Simulation summary

formula  space group  system  observed  functional  remark  ionisation energy [eV]
orthorhombic ZnGeN2  Pna21  (100) surface, 13.6 Å film  -  PBEsol  -  5.52
ordered CdS0.5Te0.5 (11-20)  No. 156  slab thickness = 8.6 Å  -  HSE06  -  6.05
ordered As2S1.5Se1.5  -  free-standing 2D crystal  -  PBE  doubtful  5.25
rock-salt LiCl  Fm-3m  (110) surface, 7.2 Å film  -  HSE06@PBE  -  7.80
WS2  -  free-standing 2D crystal  -  PBE  -  5.69
Sc2TiSiO7  Cm  (010) surface, 13.0 Å film  -  PBE  -  6.24
Pb5SSe2Te2  R3m  (010) surface, 4.4 Å film  -  PBEsol  -  4.79
ordered Mg0.5Zn0.5Br2  No. 12  free-standing 2D crystal, 2L  -  LDA  -  7.40
greenockite (CdS)  -  (11-20) surface, slab thickness = 8.4 Å  CdS (P63mc): ionisation energy 7.26 eV (photoemission)  HSE06@PBE  -  6.80
zincblende GaN (1 1 0)  No. 216  slab thickness = 8.0 Å  GaN (P63mc): ionisation energy 7.5 eV (p-type; sum of electron affinity and band gap)  LDA  -  5.92
Mg2H2O3  No. 164  free-standing 2D crystal, 2L  -  PBE0@PBE  -  5.53
TlSbPBr (11-20)  No. 160  slab thickness = 7.9 Å  -  PBE  -  4.27
2H-MoTe2  P63/mmc  sheet, 1 layer  MoTe2 (P63/mmc): ionisation energy 4.9 eV ((0001) face, photoemission)  rev-vdW-DF2  -  5.06
TiO2 (0 0 1)  No. 62  slab thickness = 9.0 Å  TiO2 (P42/mnm): ionisation energy 7.57 eV (single crystal, (001) face, UPS work function plus XPS valence-band edge)  PBEsol  -  6.65
ordered Sc0.5Ga0.5N (11-20)  No. 156  slab thickness = 8.5 Å  -  PBE  -  4.34
Li3GaAl2O6 (1 0 0)  No. 12  slab thickness = 8.7 Å  -  LDA  -  5.38
CdCl2  No. 115  free-standing 2D crystal, 2L  -  LDA  -  7.65
ZrO2  -  film with its surfaces parallel to the (010) planes, around 8 Å in thickness  -  PBE  -  3.70
Rb2PtI6  Fm-3m  (111) surface, 19.3 Å film  -  PBEsol  -  5.38
Sb2Se3  Pnma  sheet, 1 layer  Sb2Se3 (orthorhombic, Pbnm setting, Pnma): ionisation energy 5.13 eV ((100) face, XPS valence band edge and secondary electron cut-off)  r2SCAN+D3(BJ)  -  5.33
chalcopyrite CuInS2 (1 1 0)  -  slab thickness = 7.9 Å  CuInS2 (I-42d): ionisation energy 5.05 eV  revPBE  -  4.99
MgHf2O5  Cmcm  (010) surface, 10.4 Å film  -  HSE06@PBE  -  8.41
Janus PtSSe  -  free-standing 2D crystal, layer count 1  -  PBE+D3(BJ)  doubtful  6.34
Sb4Ga2Se6Te3  No. 8  free-standing 2D crystal, layer count 1  -  PBE+D3  doubtful  4.73